DFT results

Q: What does PET-OMAD-S (machine-learned potential) give for CuIn3Bi3 (Fmm2) (remark: doubtful: it relaxed to a cell whose proportions differ from the given one's by over 8%)?
A: The lowest optical phonon at the zone centre (negative if imaginary) is -34.02 cm⁻¹.

Q: What does HISS+SOC give for C6H5BrN2 (P-1) (at 1 GPa)?
A: The calculated smallest direct gap is 3.445 eV.

Task: estimate the DFT (PBEsol) result for SnGe (P21).
Answer: shear modulus (Hill average) 28.18 GPa, Young's modulus (Hill average) 70.50 GPa, Poisson's ratio (Hill average) 0.251, Vickers hardness (empirical estimate) 4.256 GPa, longitudinal speed of sound in a polycrystal 3.648 km/s and transverse speed of sound in a polycrystal 2.104 km/s

Task: estimate the PBEsol+U result for MoNb₂O₈ (Cmm2) (lattice parameters set to V₂MoO₈ values) (remark: doubtful).
Answer: hole mass (harmonic mean over directions) 2.078 m_e

Q: What does r2SCAN-L give for InNiLa₂Mg (P4/mmm)?
A: The calculated band gap is 0.00 eV.

Q: What does HSE06 hybrid DFT give for RhTa (Pmma)?
A: The volume is 15.5 Å³ per atom.

Q: What does PET-MAD-S 1.6 (machine-learned potential) give for NaRa2ReO6 (Fm-3m)?
A: The longitudinal speed of sound in a polycrystal is 3.847 km/s, the transverse speed of sound in a polycrystal is 2.473 km/s and the elastic Debye temperature is 328.0 K.

Q: What does HSE06 hybrid DFT give for CaAg2GeS4 (I-42m) (-1% uniaxial strain along [001])?
A: The calculated band gap is 1.08 eV.

Q: What does DFT (PBEsol) give for Ga₄Fe₂Sc (I4/mmm)?
A: The net magnetic moment is 0.49 μB per atom.

Task: estimate the r2SCAN meta-GGA result for Zr2Fe3Ni (R-3m) (remark: not the ground state).
Answer: volume 14.7 Å³ per atom

Q: What does r2SCAN+D3(BJ) give for ordered In₀.₅Ga₀.₅S₀.₂₅Te₀.₇₅ (P3m1)?
A: The volume is 30.7 Å³ per atom.

Q: What does DFT (PBEsol) give for Bi₂Ga₅AsSb₂ (I-4m2)?
A: The reflectance at 589 nm is 41.20 %, the refractive index at 589 nm is 3.663, the extinction coefficient at 589 nm is 1.782, the refractive index at 193 nm is 0.741 and the extinction coefficient at 193 nm is 2.197.

Task: estimate the r2SCAN+D3(BJ) result for C16H14IN3S2 (P1).
Answer: mean electron effective mass 3.69 electron masses

Task: estimate the DFT (PBEsol) result for Ga₂ZnPd₄Sc (I-4m2).
Answer: density of states within about 0.4 eV of the Fermi level 0.350 states/eV per atom and energy relative to the P4/mmm order with 100% unlike pairs -10.48 meV/atom

Q: What does HSE06 hybrid DFT give for ordered Zr₀.₅Ti₀.₅GeO₄ (I-4) (+1.2% (001) biaxial strain)?
A: The lattice constant a is 4.827 Å, the lattice constant c is 10.30 Å, the density is 5.707 g/cm³, the mean distance to the nearest neighbour is 1.828 Å, the shortest distance from Zr to its first shell of neighbours is 2.119 Å and the longest distance from Zr to its first shell of neighbours is 2.266 Å.

Q: What does MEAM (force field) give for CoFe₉Mn₂ (P-6m2) (-3% [0001] uniaxial strain)?
A: The volume is 11.7 Å³ per atom.

Q: What does DFT-LDA give for W₅V₂ (C2/m)?
A: The density of states within about 0.2 eV of the Fermi level is 0.449 states/eV per atom.

Q: What does r2SCAN meta-GGA give for rhombohedral Al4C3 (R-3m)?
A: The shear modulus (Hill average) is 124.3 GPa, the Young's modulus (Hill average) is 300.6 GPa, the elastic constant C11 is 351.2 GPa, the elastic constant C12 is 119.7 GPa and the elastic constant C13 is 54.35 GPa.

Task: estimate the HSE03 result for CuFeBr2I2 (P1) (+2% biaxial strain in the (001) plane, other dimensions held).
Answer: calculated band gap 1.81 eV

Task: estimate the r2SCAN+D3(BJ)+SOC result for tetragonal YC2 (I4/mmm) (+3.6% shear strain between [100] and [001]).
Answer: density of states within about 0.2 eV of the Fermi level 0.243 states/eV per atom, mean Fermi velocity 9.585 10⁵ m/s, energy relative to the unstrained cell 0.680 meV/atom and shear stress 0.432 GPa

Task: estimate the r2SCAN meta-GGA result for ordered Ca₃Sn₀.₅Si₀.₅O (P4/mmm) (ordered P4/mmm structure with 67% unlike-atom pairs).
Answer: energy relative to the Fm-3m order -2.434 meV/atom

Q: What does PET-OMAD-S (machine-learned potential) give for AlKSeS (P1)?
A: The transverse speed of sound in a polycrystal is 1.712 km/s and the elastic Debye temperature is 188.2 K.

Q: What does r2SCAN meta-GGA give for Cu3Au-type Cu₃Pd (+0.75% [110] uniaxial strain)?
A: The volume is 12.5 Å³ per atom.
Experimentally, unstrained Cu3Pd (Pm-3m) has a volume of 12.56 Å³/atom (diffraction).

Q: What does vdW-DF2 give for NbAlCa₂O₆ (Fm-3m)?
A: The calculated band gap is 2.94 eV.

Task: estimate the LAK result for PbGe3C2 (P3m1).
Answer: density of states within about 0.2 eV of the Fermi level 0.107 states/eV per atom

Task: estimate the r2SCAN meta-GGA result for Nb₃Ti₃CN₅ (P3m1) (lattice parameters set to Ti₃Cr₃CN₅ values).
Answer: mean distance to the nearest neighbour 2.099 Å and mean distance from the Nb site to its 6 nearest neighbours 2.143 Å

Q: What does AM05 give for Ca2Co2Cu (Immm)?
A: The density of states within about 0.2 eV of the Fermi level is 0.942 states/eV per atom, the spin polarisation near the Fermi level is -46.81 % and the largest spin moment on one atom is 0.998 μB.

Task: estimate the HSE06 hybrid DFT result for Ge₂SiN₄ (I-42d) (-2% [001] uniaxial strain).
Answer: calculated band gap 4.33 eV

Q: What does MVS give for AlSnMg₆ (P4/mmm) (+1.5% (100) biaxial strain)?
A: The density of states within about 0.2 eV of the Fermi level is 0.340 states/eV per atom.

Task: estimate the r2SCAN+D3(BJ) result for Mg₄BC (P-3m1) (ordered P-3m1 structure with 0% unlike-atom pairs) (remark: doubtful: it includes the strain energy of another functional's geometry).
Answer: energy relative to the P3m1 order 207.3 meV/atom

Task: estimate the r2SCAN+rVV10 result for HfTaSeTe3 (Pm).
Answer: density 8.258 g/cm³, mean distance to the nearest neighbour 2.719 Å, lattice constant a 6.529 Å, lattice constant b 3.762 Å, lattice constant c 6.724 Å and β of the conventional cell 90.51 °

Q: What does DFT-LDA give for Cr₂MnSiSe₆ (R3) (+2% (0001) biaxial strain)?
A: The net magnetic moment is 1.09 μB per atom.